Task: estimate the PBE0 result for ordered Ge0.75Si0.25 [No. 156] (under biaxial strain of -1.2% in the (0001) plane) (remark: doubtful: the step to a band edge, which was taken from another method's bands, may not hold here).
Answer: calculated Eg (direct) 1.581 eV

Q: What does PBEsol+D3 give for ordered Ga0.75Al0.25P [No. 156]?
A: The calculated Eg (direct) is 1.470 eV.

Task: estimate the PBE result for ScAlO3 [No. 155] (+2.4% strain along [0001], no Poisson relaxation).
Answer: calculated Eg (direct) 4.484 eV

Task: estimate the HSE06@PBE result for KLaZr2O6 [No. 25] (P = 2 GPa).
Answer: calculated Eg (direct) 5.461 eV

Task: estimate the optB86b-vdW result for SbPbPO6 [P312] (on the lattice of SbPbAsO6).
Answer: calculated Eg (direct) 2.310 eV

Task: estimate the HSE06@PBE result for ordered SnGe0.5Si1.5N4 [No. 6] (under biaxial strain of -0.5% in the (001) plane).
Answer: calculated Eg (direct) 3.424 eV

Q: What does HSE06@PBE give for ordered Cd0.5Zn0.5Te [No. 160] (under biaxial strain of -3% in the (0001) plane)?
A: The calculated Eg (direct) is 1.544 eV.

Task: estimate the GW (G0W0@PBE) result for In2GaAlO6 [R3].
Answer: calculated Eg (direct) 3.895 eV

Task: estimate the r²SCAN result for KHfPBr2 [No. 187].
Answer: calculated Eg (direct) 1.194 eV

Task: estimate the PBEsol0 result for YScIn2N4 [P2/m].
Answer: calculated Eg (direct) 4.099 eV

Q: What does PBE0 give for ordered Ba0.5Sr0.5TiO3 [No. 6] (P = 6 GPa)?
A: The calculated Eg (direct) is 4.531 eV.
When Ba0.5Sr0.5TiO3 (alloy, Pm-3m) is measured, the smallest direct gap is 3.96 eV (film, optical transmittance).

Task: estimate the PBE0 result for ZrPtSe4 [No. 10].
Answer: calculated Eg (direct) 1.498 eV

Task: estimate the HSE06 result for Pb2ZrTiO6 [P4/mmm] (at 10 GPa).
Answer: calculated Eg (direct) 3.328 eV

Task: estimate the HSE06@PBE result for GaN (+1% strain along [11-20], no Poisson relaxation).
Answer: calculated Eg (direct) 2.831 eV
In the lab, unstrained GaN (2H, P63mc) shows a band gap of 3.39 eV (300 K).

Task: estimate the HSE03 result for KLaHfTiO6 [F-43m] (at 4 GPa).
Answer: calculated Eg (direct) 3.637 eV

Q: What does AM05 give for ordered Mg0.5Zn0.5Se [No. 160]?
A: The calculated Eg (direct) is 1.669 eV.

Q: What does LDA give for HgS [No. 154] (same cell size and shape as HgSe) (remark: doubtful: it relaxed to a cell whose proportions differ from the given one's by over 8%)?
A: The calculated Eg (direct) is 0.625 eV.
In the lab, unstrained HgS (cinnabar (alpha), P3121) shows a band gap of 2.1 eV (direct).

Task: estimate the HSE06@PBE result for CsKClI [R3m] (+2.25% shear strain between [1-100] and [0001]).
Answer: calculated Eg (direct) 4.704 eV

Task: estimate the HSE06@PBE result for Hf2ZrO6 [No. 164].
Answer: calculated Eg (direct) 5.613 eV

Q: What does B3LYP+D3(BJ) give for Li2PdO2 [Immm] (+1% biaxial strain in the (100) plane)?
A: The calculated Eg (direct) is 3.960 eV.

Task: estimate the mBJ result for ordered Sn0.25Ge0.5Si0.25O2 [No. 47] (+1.5% biaxial (001) strain at constant perpendicular cell length).
Answer: calculated Eg (direct) 2.644 eV

Task: estimate the PBE result for CdZnSe2 [P3m1].
Answer: calculated Eg (direct) 0.620 eV
In experiments on CdZnSe2 (alloy, F-43m), the band gap is 2.1 eV (experimental value quoted from Adachi's 2009 compilation).

Q: What does GW (G0W0@PBE) give for antiperovskite Ca3SbN (uniaxial strain ε = -2% along [110])?
A: The calculated Eg (direct) is 0.708 eV.

Q: What does SCAN give for PbSrHfZrO6 [F-43m]?
A: The calculated Eg (direct) is 3.494 eV.

Task: estimate the PBEsol result for Ga3AlO6 [Cm] (+3% biaxial strain in the (001) plane).
Answer: calculated Eg (direct) 2.251 eV
When Al0.5Ga1.5O3 (alloy, monoclinic beta, C2/m) is measured, the band gap is 5.15 eV (film, XPS energy loss onset).

Task: estimate the PBE result for ordered Zr0.5Hf0.5S2 [No. 59].
Answer: calculated Eg (direct) 0.763 eV

Task: estimate the PBE0@PBE result for GeZrO4 [No. 65].
Answer: calculated Eg (direct) 3.978 eV

Task: estimate the LDA result for GaAlPSb [P3m1].
Answer: calculated Eg (direct) 0.269 eV

Task: estimate the PBEsol result for Cd5ZnS6 [No. 146].
Answer: calculated Eg (direct) 1.186 eV

Q: What does r²SCAN give for PbSb2O6 [No. 162] (under biaxial strain of +2.4% in the (10-10) plane)?
A: The calculated Eg (direct) is 3.040 eV.

Q: What does optB88-vdW give for Sc4YAl2N7 [No. 160] (P = 4 GPa) (remark: doubtful: the gap is so narrow that the bands may be crossed or inverted)?
A: The calculated Eg (direct) is 1.035 eV.

Task: estimate the optB88-vdW result for ZnSiN2 [No. 160] (under biaxial strain of -3% in the (0001) plane).
Answer: calculated Eg (direct) 0.949 eV